Simulation summary

r2SCAN+rVV10 gives ordered Li2Hg0.25Cd0.75Cl4 (space group P2/m) a crystallographic density Dx of 3.25 g/cm³, a decomposition energy ΔEd (compound minus competing phases) of 10 meV/atom and a cohesive energy of the solid of 3.14 eV atom⁻¹. DFT-r2SCAN gives Ga3 Gd1 Pd2 (space group P6/mmm) a volume per atom of 17.4 Å^3/atom. Our DFT code (r2SCAN) gives WS2:Nb ([Nb] = 10^20.7 cm⁻³, growth temperature 600 °C, anion share 0) (remark: in holes, at the solubility limit) a log10 of the doping limit in cm⁻³ of 19.52. DFT-r2SCAN predicts that Lu1 Pt2 Si2 (space group Fmmm) has a crystallographic density Dx of 12.23 g/cm³, a decomposition energy ΔEd (compound minus competing phases) of 44 meV/atom, a cohesive energy of the solid of 6.03 eV atom⁻¹ and a DOS at the Fermi level of 0.35 per eV per atom. r2SCAN+U, scaled to measurement predicts that Cd(OH)2·2H2O (space group C2/m) has an Eem(Mn²⁺) from r²SCAN+U of 1.72 eV. VASP (PBEsol with hybrid band edges) predicts that GaSe, doped with 10^18.05 cm⁻³ Zn and 10^20.7 cm⁻³ Te, grown at 900 °C with anion share 0.8 (remark: in holes, at the solubility limit) has a log10 of the doping limit in cm⁻³ of 15.49. r2SCAN+rVV10 gives a neutral missing S atom in Hf2 Ni1 S6 (space group P-3m1) (S-rich chemical potentials) an E_f of 0.67 eV. r2SCAN+rVV10 gives CsGaS2-mC16 (space group C2/c) a volume per atom of 30.2 Å^3/atom. In experiments on it, the volume is 30.83 Å³/atom (diffraction). DFT-r2SCAN gives Co1 Sb2 U1 (space group I4/mmm) a highest magnetic moment on any atom of 2.41 μ_B, a volume magnetization μ0M of 0.00 T, an unsigned degree of spin polarisation at EF of 0.0 % and an energy advantage of parallel spin alignment over the best alternative arrangement of -79 meV per magnetic atom. r2SCAN+rVV10, against HSE06's band edges gives P on S's site in LiGaS2 (space group Pna21) a donor level below the CBM of 3.28 eV, an EA − EV of 1.84 eV and a trap depth of the deepest defect level, relative to the nearest band edge of 1.84 eV. DFT-r2SCAN gives trirutile-type Li2GeF6 a single-particle level of the hole polaron measured from the VBM of 4.31 eV and an EST (hole) of 1.67 eV. r2SCAN+rVV10 gives alpha-Al2O3 (space group R-3c) an EST (hole) of 0.78 eV and a single-particle level of the hole polaron measured from the VBM of 2.36 eV. DFT-r2SCAN gives H18 Mg8 Os3 Sn1 (space group Pm-3m) a crystallographic density Dx of 5.09 g/cm³, a decomposition energy ΔEd (compound minus competing phases) of 3 meV/atom and a cohesive energy of the solid of 3.16 eV atom⁻¹. DFT-r2SCAN predicts that Br1 O4 Y3 (space group Cmcm) has a crystallographic density Dx of 4.93 g/cm³, a decomposition energy ΔEd (compound minus competing phases) of 0 meV/atom and a cohesive energy of the solid of 6.76 eV atom⁻¹. DFT-HSE06 predicts that Cs1 H3 Li2 (space group Cmcm) has a computed min. direct gap of 4.60 eV. a learned potential, on slabs that it relaxed and DFT didn't gives Ce2 S5 Sn1 (space group Pbam) a weighted surface energy ⟨γ⟩ from the Wulff construction (slabs optimised with an ML potential, not with DFT) of 0.82 J/m², a Wulff area fraction of the main facet family from slabs relaxed with a machine-learning potential but not with DFT of 23 %, an equilibrium crystal shape (ECS) flatness (slabs relaxed by ML potential, not DFT) of 1.31, a Wulff shape elongation (MLIP-relaxed slabs, no DFT relaxation) of 1.22 and an ECS sphericity from MLFF-relaxed slabs without DFT relaxation of 0.92. DFT-r2SCAN gives Cu1 Li1 Nb2 S4 (space group R-3m) a computed energy gap of 0.45 eV. Our DFT code (PBEsol) gives BN: monolayer hexagonal BN with 3 C and 1 O added, and 3 B removed, structure 0f2aa3 an energy relative to the starting structure of -4.53 eV. VASP (PBEsol) predicts that ZnTe doped to 10^17.35 atoms/cm³ with lithium and to 10^20.7 atoms/cm³ with sulfur (grown at 1000 °C, anion share 1) (remark: in holes, at the solubility limit) has a log10 of the doping limit in cm⁻³ of 20.49. DFT-HSE06 predicts that Pb1 Pd1 Ti1 (space group F-43m) has a computed energy gap of 0.60 eV. DFT-r2SCAN predicts that Ge2 Sb1 Se1 Ti2 (space group P4/nmm) has a net spin moment of 0.00 μ_B/atom. Our DFT code (PBEsol) predicts that SiO2: α-quartz with 1 N and 2 Si added, and 1 O removed, in charge state −1, structure ecdb0e has an energy relative to the starting structure of -6.05 eV. r2SCAN+rVV10 gives ilmenite-type TiSnO3 a crystallographic density Dx of 4.68 g/cm³, a decomposition energy ΔEd (compound minus competing phases) of 24 meV/atom and a cohesive energy of the solid of 5.95 eV atom⁻¹. DFT-r2SCAN predicts that Si: the Si(001) surface with 1 P and 1 H added, structure 19180a has an energy relative to the starting structure of -2.40 eV. DFT-r2SCAN predicts that Mg3 Sc1 (space group Amm2) has a volume per atom of 23.2 Å^3/atom. DFT-r2SCAN gives a (211) slab of Al1 Au2 Zr1 (space group Fm-3m) a specific surface energy of 1.30 J/m². r2SCAN+rVV10 predicts that BiO2 (space group C2/c) has a ΔEf of -1.18 eV atom⁻¹. DFT-r2SCAN gives Cl4 Li2 Mg1 (space group Imma) a computed energy gap of 6.22 eV. VASP (PBEsol with hybrid band edges) predicts that Mg-doped CuScO2 (10^17.5 cm⁻³) grown at 550 °C with an anion share of 0.8 and a Cu share of 1 has an acceptor transition level relative to the VBM of 0.256 eV. VASP (PBEsol with hybrid band edges) gives a crystal of silicon grown at 1200 °C with aluminum impurities at a density of 10^18 cm⁻³ a log₁₀ of the valence-band hole concentration in cm⁻³ of 17.93, an acceptor transition level relative to the VBM of 0.0327 eV and a thermodynamic supersaturation of -0.581 eV. Our DFT code (PBEsol) predicts that HfO2: monoclinic HfO2 with 1 N, 1 Si and 1 H added, and 1 O removed, in charge state +2, structure a13fbc has an energy relative to the starting structure of -0.02 eV. DFT-r2SCAN gives KNa3WO5 (space group P-1) a crystallographic density Dx of 4.74 g/cm³, a decomposition energy ΔEd (compound minus competing phases) of 21 meV/atom and a cohesive energy of the solid of 4.77 eV atom⁻¹.